Computed values

MnPt₈Al₂ intermetallic in C2/m, No. 12 was studied in r2SCAN meta-GGA, where its volume equals 15 Å³ per atom.

ZrIrGe₂ (zirconium iridium germanide) in Immm, No. 71 was studied in r2SCAN meta-GGA, where its volume equals 18 Å³ per atom.

Au₂Zn₂In intermetallic in P4/mbm, No. 127 was studied in r2SCAN meta-GGA, where its volume equals 18 Å³ per atom.

CaBe(PO4)F in P21/c was studied in r2SCAN meta-GGA, where its volume equals 11 Å³ per atom. Measurements on CaBe(PO4)F (P21/c) find a volume of 11.29 Å³/atom (diffraction).

Within r²SCAN+rVV10, Tl₂Ag₂TiSe₄ (thallium silver titanium selenide) in C222, No. 21 is found to have a volume of 27 Å³ per atom.

Within r2SCAN meta-GGA, LaRhSb (lanthanum rhodium antimonide) in Pnma, No. 62 is found to have a volume of 24 Å³ per atom.

RbMgZnF₆ (rubidium magnesium zinc fluoride) in Imma, No. 74 was studied in r2SCAN meta-GGA, where its volume equals 15 Å³ per atom.

Yb₂AmNbO₆ (ytterbium americium niobium oxide) in Pc, No. 7 was studied in r2SCAN meta-GGA, where its volume equals 13 Å³ per atom.

Within r2SCAN meta-GGA, TaV₂P (tantalum vanadium phosphide) in Cmcm, No. 63 is found to have a volume of 14 Å³ per atom.

Ba₂Gd₂Si₄O₁₃ in C2/c, No. 15 was studied in r2SCAN meta-GGA, where its volume equals 14 Å³ per atom. When Ba2Gd2Si4O13 (C2/c) is measured, the volume is 13.62 Å³/atom (293 K, diffraction).

Within r²SCAN+U+rVV10, CsCoFe2Cl8 in P-1 is found to have a volume of 27 Å³ per atom.

Within r2SCAN meta-GGA, NiPt intermetallic in Cm, No. 8 is found to have a volume of 13 Å³ per atom.

TlAgBe₂Cl₆ (thallium silver beryllium chloride) in C2/c, No. 15 was studied in r2SCAN meta-GGA, where its volume equals 23 Å³ per atom.

Within r2SCAN meta-GGA, Ba₆Au₅Sn intermetallic in Immm, No. 71 is found to have a volume of 33 Å³ per atom.

Sr₆SbAs₂P in P2₁/c, No. 14 was studied in r²SCAN+rVV10, where its volume equals 36 Å³ per atom.

NaBa3Os2O9 in P63/mmc was studied in r2SCAN meta-GGA, where its volume equals 14 Å³ per atom. Experimentally, it has a volume of 14.35 Å³/atom (293 K, diffraction).